Simulation summary

We ran DFT-PBEsol on ordered Sn₀.₇₅Si₀.₂₅O₂ [P2/m, no. 10] and found that its hole effective mass (harmonic mean over directions) is 1.551 m0. When monoclinic AlNbO₄ [C2/m, no. 12] is calculated with DFT-PBEsol (remark: doubtful), the hole effective mass (harmonic mean over directions) is 2.820 m0. We ran DFT-PBE on NiAgAl3 [P3m1] (+3.6% biaxial strain in the (0001) plane) and found that its density of states N(E) averaged over approximately EF ± 0.4 eV is 0.242 states/eV per atom, its strain energy per atom is 28.53 meV per atom and its average of the two in-plane principal stresses (tension taken as positive) is 7.557 GPa. We ran AM05 on VHI [P6₃/mmc, no. 194] (at a pressure of 6 GPa) and found that its net magnetization is 1.0 μB/atom. We ran MACE-MPA-0+D3(BJ) (machine-learned potential) on Bi₂Se₂ICl [Pmn2₁, no. 31] (remark: doubtful: it relaxed to a cell whose proportions differ from the given one's by over 8%; without LO-TO splitting) and found that its maximum zone-center phonon frequency (no LO-TO splitting) is 189 cm^-1. When ordered Sc₀.₅Ga₀.₅N [P3m1, no. 156] is calculated with DFT-PBEsol, the shear modulus (VRH average) is 61.11 GPa, the Young's modulus (Voigt–Reuss–Hill average) is 162.6 GPa, the elastic stiffness constant C11 is 259.8 GPa, the elastic stiffness constant C12 is 116.8 GPa and the elastic stiffness constant C13 is 118.4 GPa. We ran SevenNet-0 (machine-learned potential) on Cs₂AgScCl₆ [P4/mmm, no. 123] and found that its formation energy is -1.8 eV/atom. We ran DFT-PBE on sinoite (Si₂N₂O) (uniaxial [100] strain of +2%, laterally clamped) and found that its wavenumber of the lowest-lying optical phonon at the Brillouin zone centre (negative if imaginary) is 180.9 cm^-1. We ran PBE0@PBE on CdZn₂O₃ [Cm, no. 8] (+1.5% [100]/[010] shear strain) and found that its calculated band gap is 2.5 eV. When cubic perovskite PbTiO₃ is calculated with DFT-HSE06, the calculated direct band gap is 2.707 eV. When Mg₇SeTe₆ [R3̄m, no. 166] is calculated with DFT-PBE, the D_calc is 4.668 g cm⁻³, the ⟨dNN⟩ is 2.946 angstrom, the unit-cell parameter a is 4.178 angstrom, the unit cell dimension c is 71.63 angstrom and the average distance from the Mg site to its 6 nearest neighbors is 2.955 angstrom. We ran DFT-PBE on TaNb₃C₂N₂ [R3̄m, no. 166] (under biaxial strain of +0.8% in the (0001) plane) and found that its ε⊥ (normal to the (0001) plane) is -0.701 %. When MgSiN2 [P3m1] (+1.5% biaxial strain in the (0001) plane) is calculated with RPBE (remark: doubtful), the orientationally averaged electronic relative permittivity εr,∞ is 4.891 and the orientationally averaged refractive index in the long-wavelength limit is 2.212. We ran PET-OMat-S+D3(BJ) (machine-learned potential) on W₃MoS₄Se₄ [Pmm2, no. 25] (under biaxial strain of -2% in the (010) plane) and found that its mean atomic volume is 18 Å^3/atom. We ran DFT-PBE on FeIr₂Ni [P4/mmm, no. 123] and found that its D_calc is 15.89 g cm⁻³, its ⟨dNN⟩ is 2.619 angstrom, its unit-cell parameter a is 3.805 angstrom, its unit cell dimension c is 3.601 angstrom and its average distance from the Ir site to its 12 nearest neighbors is 2.643 angstrom. When CdPbO₂ [P4mm, no. 99] (at a pressure of 3 GPa) is calculated with HSE06@PBE, the calculated band gap is 2.1 eV. We ran PBE+U on RbNa₂Ni₃F₉ [P6₃/mmc, no. 194] and found that its formation energy is -2.6 eV/atom. We ran DFT-PBEsol on MnFe₄Pt₅ [P2/m, no. 10] (remark: not the ground state) and found that its density of states N(E) averaged over approximately EF ± 0.2 eV is 0.767 states/eV per atom, its spin polarization around the Fermi energy is -23.10 % and its maximum site-projected spin moment is 3.414 μB. When AuCu3O2 [R-3m] is calculated with MACE-MPA-0 (machine-learned potential), the formation energy is -0.4 eV/atom. When HgFeF5 [C2/c] is calculated with PBE+U, the unit-cell parameter a is 9.090 angstrom, the b is 6.818 angstrom, the unit cell dimension c is 7.838 angstrom and the conventional unit-cell parameter β is 115.2 °. When ScAsO₄ [I4̄, no. 82] is calculated with CHGNet 0.3.0 (machine-learned potential), the mean atomic volume is 22 Å^3/atom. We ran PET-OMAD-S (machine-learned potential) on In₃GaAs₃Sb [Pm, no. 6] and found that its mean atomic volume is 28 Å^3/atom. When Sr₂ZrTiO₆ [Amm2, no. 38] (at a pressure of 2 GPa) is calculated with rigid-ion Morse (force field) (remark: doubtful), the mean atomic volume is 13 Å^3/atom. We ran HSE06@PBE on SiC [P6₃/mmc, no. 194] and found that its calculated direct band gap is 1.561 eV. Measurements on SiC (cubic, F-43m) find a smallest direct gap of 6.0 eV (300 K). We ran SevenNet-0 (machine-learned potential) on Cu5NiSn2 [Pmm2] (-0.8% uniaxial strain along [010]) and found that its strain energy per atom is 0.226 meV per atom and its longitudinal stress in uniaxial tension (+) or compression (−) is -0.653 GPa. When Nb2O5 [P21/m] is calculated with DFT-PBE (remark: doubtful: it includes the strain energy of another functional's geometry), the formation energy is -2.6 eV/atom. Experiment gives Nb2O5 (phase not stated) a formation enthalpy of -1940 kJ/mol (298 K). When MgZn5O6 [Cm] (+0.8% biaxial strain in the (001) plane) is calculated with vdW-DF-cx, the hole effective mass (harmonic mean over directions) is 0.600 m0, the strain energy per atom is 0.768 meV per atom and the average of the two in-plane principal stresses (tension taken as positive) is 1.367 GPa. When B2 NiMn [Pm-3m] (-1% biaxial strain in the (001) plane) is calculated with MEAM (force field), the strain energy per atom is -4.615 meV per atom and the average of the two in-plane principal stresses (tension taken as positive) is 7.390 GPa. When CrNi₂B₃ [Amm2, no. 38] is calculated with DFT-PBEsol, the formation energy is -0.3 eV/atom. We ran DFT-PBEsol on a free-standing 2D crystal of ordered In₀.₅Ga₀.₅Se (strained +2.4% along both in-plane axes) and found that its calculated band gap is 1.2 eV. When Al₃Sb₂As [P3m1, no. 156] is calculated with GW (G0W0@PBE), the calculated direct band gap is 1.127 eV. We ran AM05 on MnTe [P63/mmc] (+2% biaxial strain in the (0001) plane, other dimensions held) and found that its average vF is 3.135 10⁵ m/s, its maximum site-projected spin moment is 3.828 μB, its strain energy per atom is 4.441 meV per atom and its average of the two in-plane principal stresses (tension taken as positive) is 1.753 GPa. In experiments on MnTe (P63/mmc), the ordered moment is 4.62 μB (for Mn, at 2 K, by neutron diffraction, on a single crystal).